Task: estimate the PBEsol result for LuScIn2N4 (Cmmm).
Answer: bulk modulus 186 GPa

Q: What does PET-OMat-S (machine-learned potential) give for Ca2CdSeO6 (R-3) (remark: without LO-TO splitting)?
A: The highest-frequency Γ mode without LO–TO splitting is 651 cm-1.

Task: estimate the PBEsol result for Be2Cd3S3Se2 (R3m).
Answer: conduction-band effective mass 0.14 mₑ

Q: What does HSE06+BSE give for Y3GaO6 (Cmc21, orthorhombic) (at a pressure of 8 GPa)?
A: The index of refraction at 589 nm (excitons included) is 2.052.

Q: What does MACE-MPA-0 (machine-learned potential) give for ZrTaNb2N4 (Pmm2, orthorhombic)?
A: The average volume per atom is 11.2 Å3/atom.

Q: What does PET-OMat-S (machine-learned potential) give for HfPt2Ag (I4/mmm) (remark: without LO-TO splitting)?
A: The highest-frequency Γ mode without LO–TO splitting is 169 cm-1.

Task: estimate the LDA result for zinc diphosphide (ZnP2) (P63/mmc, hexagonal) (remark: doubtful).
Answer: DOS near EF (about ±0.2 eV) 0.332 states/eV per atom

Q: What does SCAN give for Zn3CdSSe2Te (Pm, monoclinic)?
A: The theoretical band-gap energy is 0.82 eV.

Q: What does r2SCAN give for CdHOBr (P63mc) (+3% biaxial strain in the (0001) plane)?
A: The strain perpendicular to the (0001) plane is -3.921 %.

Task: estimate the r2SCAN result for copper(I) tetracyanoborate (CuBC4N4) (P-43m, cubic) (-4.5% uniaxial deformation along [001]).
Answer: average volume per atom 15.5 Å3/atom

Q: What does MS-B86bl give for BaCd2AuZn (I4mm) (on the lattice of BaMg2AuZn)?
A: The DOS near EF (about ±0.2 eV) is 0.594 states/eV per atom.

Q: What does SevenNet-l3i5 (machine-learned potential) give for La2Ru3Pt (R-3m) (on the lattice of La2Ru3Co)?
A: The softest optical mode frequency at q = 0 (negative if unstable) is 50.81 cm-1.

Task: estimate the r2SCAN+D3(BJ) result for Hg2Te2Se3S (Cm, monoclinic) ((001) in-plane biaxial strain of +1.5%).
Answer: ΔE vs. the undeformed cell 3.815 meV atom⁻¹ and average in-plane stress (σxx + σyy)/2 (tensile > 0) 1.463 GPa

Task: estimate the r2SCAN result for Hf3SiC (Pm-3m, cubic).
Answer: average volume per atom 17.1 Å3/atom

Task: estimate the LDA result for chalcopyrite magnesium silicon arsenide (I-42d, tetragonal) ((001) in-plane biaxial strain of +1.5%).
Answer: theoretical Eg^dir 0.917 eV
Experiment gives unstrained MgSiAs2 (I-42d) a band gap of 1.83 eV.

Task: estimate the MACE-MPA-0 (machine-learned potential) result for SrYAuS3 (Cmcm, orthorhombic).
Answer: softest optical mode frequency at q = 0 (negative if unstable) 22.58 cm-1